First-principles data

Formula & Space group & Case & Method & Result & expt. \\
\hline
ordered Hg$_{0.5}$Zn$_{0.5}$Te & P$\bar{4}$m2 & - & DFT-PBEsol & elastic constant C44 25.25 GPa; Poisson's ratio (Hill average) 0.326; longitudinal speed of sound in a polycrystal 3.180 km/s; transverse speed of sound in a polycrystal 1.616 km/s; elastic Debye temperature 171.7 K & - \\
SnFe$_2$BaO$_6$ & R3 & - & SevenNet-0 (machine-learned potential) & elastic constant C44 35.10 GPa; Poisson's ratio (Hill average) 0.320; longitudinal speed of sound in a polycrystal 5.540 km/s; transverse speed of sound in a polycrystal 2.851 km/s; elastic Debye temperature 404.5 K & - \\
zirconium nitride & P$\bar{6}$m2 & - & PET-OMAD-S (machine-learned potential) & elastic constant C44 78.19 GPa & - \\
Sr$_2$Ag$_2$AsBi & P$\bar{6}$m2 & - & PET-MAD-S 1.6 (machine-learned potential) & elastic constant C44 23.81 GPa; Poisson's ratio (Hill average) 0.249; longitudinal speed of sound in a polycrystal 3.461 km/s; transverse speed of sound in a polycrystal 2.000 km/s; elastic Debye temperature 218.9 K & - \\
Y$_2$ScN$_3$ & P$\bar{3}$m1 & on the lattice of GdY2N3 & MACE-MPA-0 (machine-learned potential) & elastic constant C44 89.83 GPa; Poisson's ratio (Hill average) 0.158; longitudinal speed of sound in a polycrystal 6.981 km/s; transverse speed of sound in a polycrystal 4.449 km/s; elastic Debye temperature 589.3 K & - \\
LaAgZn & P-6m2 & - & PET-OMat-S (machine-learned potential) & elastic constant C44 17.74 GPa; Poisson's ratio (Hill average) 0.347; longitudinal speed of sound in a polycrystal 3.157 km/s; transverse speed of sound in a polycrystal 1.527 km/s; elastic Debye temperature 177.3 K & - \\
BiSbTe$_3$ & R3m & - & rev-vdW-DF2 & elastic constant C44 29.57 GPa; Poisson's ratio (Hill average) 0.242 & - \\
W$_3$Ti$_2$CN$_4$ & P3m1 & - & PET-MAD-S 1.6 (machine-learned potential) & elastic constant C44 166.7 GPa; Poisson's ratio (Hill average) 0.229; longitudinal speed of sound in a polycrystal 6.605 km/s; transverse speed of sound in a polycrystal 3.918 km/s; elastic Debye temperature 598.9 K & - \\
In$_2$CuGeO$_6$ & P$\bar{6}$m2 & - & MACE-MPA-0 (machine-learned potential) & elastic constant C44 71.25 GPa & - \\
rock-salt HfN & Fm-3m & - & PW91 & elastic constant C44 116.8 GPa; Poisson's ratio (Hill average) 0.259; longitudinal speed of sound in a polycrystal 5.936 km/s; transverse speed of sound in a polycrystal 3.386 km/s; elastic Debye temperature 493.8 K & C44 150 GPa (rock salt), Poisson's ratio 0.25 (cubic), Debye temperature 291 K (NaCl type, 298 K, diffraction, X-ray Debye-Waller factors) \\
AuPt$_3$ & Pm$\bar{3}$m & - & DFT-PBEsol & elastic constant C44 82.36 GPa; Poisson's ratio (Hill average) 0.386; longitudinal speed of sound in a polycrystal 4.044 km/s; transverse speed of sound in a polycrystal 1.744 km/s; elastic Debye temperature 235.4 K & - \\
GaIn$_6$Te$_6$Se & R3m & - & PET-MAD-S 1.6 (machine-learned potential) & elastic constant C44 18.98 GPa & - \\
aluminum & - & - & DFT-r2SCAN & elastic constant C44 44.77 GPa & C44 28.21 GPa (single crystal, 293 K, adiabatic) \\
SnCSi$_{14}$ & P$\bar{4}$2m & - & GFN1-xTB (tight binding) & elastic constant C44 57.92 GPa; Poisson's ratio (Hill average) 0.286; Vickers hardness (empirical estimate) 7.095 GPa; longitudinal speed of sound in a polycrystal 7.743 km/s; transverse speed of sound in a polycrystal 4.237 km/s; elastic Debye temperature 511.7 K & - \\
tetragonal rutile tin dioxide & - & - & DFT (LDA) & elastic constant C44 93.76 GPa; Poisson's ratio (Hill average) 0.307 & C44 103.1 GPa (single crystal, 300 K), Poisson's ratio 0.294 (rutile, 298 K, Hill average from single-crystal constants, ultrasonic pulse) \\
PbLi$_3$ & Fm$\bar{3}$m & - & DFT-PBE & elastic constant C44 30.81 GPa; Poisson's ratio (Hill average) 0.233 & - \\